Computed values

compound & space group & case & method & remark & result & measured \\
\hline
trigonal Te & P3$_{1}$21 & (0001) surface plane, 9.9 Å thick & MACE-MPA-0 (machine-learned potential) & doubtful & surface energy γ 0.26 J m-2 & - \\
2H-WS$_{2}$ & P6$_{3}$/mmc & atomically thin sheet, 1-layer & optB88-vdW & - & VBM depth below vacuum 5.92 eV & WS2 (R3m): ionisation energy 5.74 eV (film, 1 layer) \\
CrPAs & C2/m & (100) surface plane, 10.9 Å thick & r2SCAN & doubtful & theoretical E$_{g}$ 0.00 eV & - \\
PdNiGe$_{2}$ & Pmn2$_{1}$ & (100) surface plane, 3.5 Å thick & PBEsol & - & vacuum work function 4.88 eV & - \\
GeSe & - & S$_{Se}$ in a sheet, substituted fraction x = 1/18 & HSE06 & - & EA 3.20 eV & - \\
InGa$_{4}$Sb$_{5}$ & Cm & H$_{i}^{0}$, supercell size: 30 atoms & PBEsol & doubtful & net μ$_{spin}$ per cell 0.373 μ_B; largest local spin magnetic moment μ$_{spin}$ 0.054 μ_B & - \\
K2NiF4-type Ba$_{2}$PbO$_{4}$ & - & - & SevenNet-l3i5 (machine-learned potential) & - & volume 18.5 Å3/atom & volume 17.53 Å³/atom (diffraction) \\
monoclinic NaOH & P2$_{1}$/m & (110) surface plane, 9.4 Å thick & PBEsol & - & EA 1.37 eV & - \\
Al$_{3}$PAsSb & Cm & (010) surface plane, 4.1 Å thick & r2SCAN & doubtful: it includes the strain energy of another functional's geometry & surface energy γ 0.63 J m-2 & - \\
HfSnPt$_{2}$S$_{8}$ & C2/m & - & MACE-MPA-0 (machine-learned potential) & doubtful: it includes the strain energy of another functional's geometry & mixing enthalpy with respect to P2/m HfPtS$_{4}$ and P2/m SnPtS$_{4}$ 10.81 meV per atom & - \\
TiCo & Pm-3m & (110) surface, 6.2 Å film & PBEsol & doubtful & spin polarisation in the vicinity of the Fermi level 0.72 % & - \\
RbNa3O12 & I-42m & - & PBE & - & volume 14.5 Å3/atom & - \\
AgCuIn$_{4}$ & I422 & - & PET-MAD-S 1.6 (machine-learned potential) & without LO-TO splitting & highest-frequency Γ mode without LO–TO splitting 175 cm⁻¹ & - \\
rock-salt PbTe & Fm-3m & (110) surface, 11.5 Å film & PBEsol & - & mean distance to the closest neighbouring atom 3.111 Å; geometric slab thickness excluding atomic radii 9.052 Å; min. internuclear distance 3.058 Å & - \\
Mo$_{3}$Ag$_{2}$ & C2/m & (100) surface plane, 13.6 Å thick & r2SCAN & - & vacuum work function 4.00 eV & - \\
InCl & Cmcm & (100) surface plane, 6.4 Å thick & HSE06@PBE & - & theoretical E$_{g}$ 2.49 eV & - \\